With LDA, we obtain for MnNi$_3$ intermetallic (space group Pm$\bar{3}$m) (remark: doubtful) a DOS(E$_F$) of 1.526 states/eV per atom.
With PBE, we obtain for tetragonal lanthanum carbide (space group I4/mmm) (pressure: 4 GPa) a relative change in volume ΔV/V$_0$ of -4.034 %.
Calculations on anatase titanium(IV) oxide (space group I4$_1$/amd) with PET-MAD-S 1.6+D3(BJ) (machine-learned potential) yield a V/N of 11.2 A^3/atom. When it is measured, the volume is 11.17 Å³/atom (diffraction).
With r²SCAN, we obtain for PdNiZn$_2$ intermetallic (space group Pmmm) (applied [100]–[001] shear of +2.4%) a density of electronic states g(E) within roughly 0.2 eV on either side of the Fermi level of 0.269 states/eV per atom, an average electron speed at the Fermi level of 8.099 10⁵ m/s, a total energy per atom referenced to zero strain of 1.364 meV/atom and a stress in shear of 1.541 GPa.
Calculations on Ga3NO3 (space group P63/m) (+1% biaxial strain in the (0001) plane) with GFN1-xTB (tight binding) yield a total energy per atom referenced to zero strain of 1.654 meV/atom and an average in-plane stress (tensile positive) of 1.848 GPa.
Calculations on hafnium zirconium niobium nitride (HfZrNbN$_3$) (space group P$\bar{3}$m1) with PBE yield an a of 3.194 Å, a unit cell dimension c of 15.63 Å, a density of 9.732 g/cm^3, an average nearest-neighbor distance of 2.242 Å, a distance from zirconium to the closest atom in its first coordination shell of 2.279 Å and a longest Zr–neighbour distance in the first coordination sphere of 2.305 Å.
Calculations on gallium aluminum nitride (GaAlN$_2$) (space group P3m1) ((0001) in-plane biaxial strain of -1%) with PBE yield an a of 3.141 Å, a unit cell dimension c of 10.33 Å, a density of 4.693 g/cm^3, an average nearest-neighbor distance of 1.918 Å, a distance from aluminum to the closest atom in its first coordination shell of 1.906 Å and a longest Al–neighbour distance in the first coordination sphere of 1.911 Å.
With r²SCAN, we obtain for C1 Si3 (space group P3m1) (pressure: 1.5 GPa) a density of electronic states g(E) within roughly 0.4 eV on either side of the Fermi level of 0.217 states/eV per atom.